| crystal | space group | system | theory | remark | result | observed |
|---|---|---|---|---|---|---|
| trigonal BaMnO6Os | P312 | - | TASK | - | largest local spin magnetic moment μ_spin 3.085 μB | - |
| NaMnPO5 | P-1 | +4.5% shear strain between [001] and [010] | PBEsol+U | - | largest local spin magnetic moment μ_spin 2.765 μB | - |
| tetragonal CrF6Hf | I4/mmm | AFM, alternating (001) planes | HSEsol | - | largest local spin magnetic moment μ_spin 3.757 μB | - |
| cubic FeZn6 | Fm-3m | - | DFT-r2SCAN | doubtful | largest local spin magnetic moment μ_spin 2.100 μB | - |
| hexagonal Ni5Pu | P6/mmm | - | DFT-PBEsol | - | largest local spin magnetic moment μ_spin 4.459 μB | - |
| tetragonal MnPb4Se2Te3 | I4mm | (001) biaxial strain, ε = +2.4% | DFT-r2SCAN | not the ground state | largest local spin magnetic moment μ_spin 4.591 μB; energy relative to the unstrained structure 11.94 meV/atom; mean in-plane stress (negative in compression) 2.396 GPa | - |
| MgMn2HfO6 | R3 | - | DFT-PBEsol | - | largest local spin magnetic moment μ_spin 3.912 μB | - |
| tetragonal Ge2MnOS6Sr2 | P-421m | ferromagnetic | DFT-PBEsol | - | largest local spin magnetic moment μ_spin 4.093 μB | - |
| monoclinic BiCl6Cr | C2 | with the lattice vectors of BiCrBr6 | DD-RSH-CAM | - | largest local spin magnetic moment μ_spin 3.046 μB | - |
| monoclinic CrCsS7Sb2 | C2 | UUD spin structure | DFT-r2SCAN | - | largest local spin magnetic moment μ_spin 2.763 μB; total energy with respect to the solution started from parallel spins 0.194 meV per Cr atom | - |
| cubic perovskite AgF3Ni | - | - | DFT-HSE06 | - | largest local spin magnetic moment μ_spin 1.780 μB | - |
| tetragonal Ga8RuU2 | P4/mmm | +2.4% uniaxial deformation along [001], cell otherwise fixed | mBEEF | not the ground state; doubtful | largest local spin magnetic moment μ_spin 2.144 μB | - |
| monoclinic F6MgV | C2/m | C2/m configuration, 56% heteroatomic pairs | HISS | - | largest local spin magnetic moment μ_spin 0.825 μB | - |
| tetragonal CsMnO4Rb2 | I-4 | - | DFT-PBEsol | - | largest local spin magnetic moment μ_spin 1.589 μB | - |
| trigonal Hg2Mn4S5Se | P3m1 | - | HSEsol | - | largest local spin magnetic moment μ_spin 4.539 μB | - |
| trigonal CsI6MnSc | P312 | (0001) biaxial strain, ε = -1.5% | DFT-PBEsol | - | largest local spin magnetic moment μ_spin 4.303 μB; magnetocrystalline anisotropy K per atom (K > 0 for an easy axis) 0.002 meV/atom; magnetocrystalline anisotropy energy per unit volume (positive values favor an easy axis) 0.009 MJ/m³; orbital moment m_orb of the most strongly magnetic element 0.029 μB; energy relative to the unstrained structure 1.419 meV/atom; mean in-plane stress (negative in compression) -0.326 GPa | - |
| UNCl | P4/nmm | +3% uniaxial strain along [001], other dimensions held | LDA+U | - | largest local spin magnetic moment μ_spin 1.996 μB | - |
| cubic Ba2NiO4 | Fd-3m | - | PBEsol+SOC | doubtful | largest local spin magnetic moment μ_spin 0.000 μB | - |
| monoclinic BrCsFeI2 | C2/m | FM configuration | PBEsol+U | - | largest local spin magnetic moment μ_spin 3.646 μB | - |
| rhombohedral CsS2Tm | R-3m | (0001) biaxial strain, ε = +2% | DFT-r2SCAN | - | largest local spin magnetic moment μ_spin 1.826 μB | - |
| K3MnO4 | I-42m | - | DFT-r2SCAN | - | largest local spin magnetic moment μ_spin 1.701 μB | - |
| tetragonal Cu2GeMnS4 | I-42m | (001) biaxial strain, ε = +2% | sX-LDA | - | largest local spin magnetic moment μ_spin 4.666 μB | unstrained Cu2GeMnS4 (Pmn21): ordered moment = 4.3 μB (for Mn, neutron diffraction) |
| monoclinic manganese carbonate | P2/c | UUD spin structure | SCAN0 | - | largest local spin magnetic moment μ_spin 4.630 μB; relative total energy (ferromagnetic start = 0) -4.749 meV per Mn atom | MnCO3 (calcite, R-3c): ordered moment = 5 μB (for Mn) |
| trigonal O6RuSrTe | P312 | (0001) biaxial strain, ε = -2.25% | DFT-PBEsol | - | largest local spin magnetic moment μ_spin 1.218 μB; energy relative to the unstrained structure 12.32 meV/atom; mean in-plane stress (negative in compression) -6.282 GPa | - |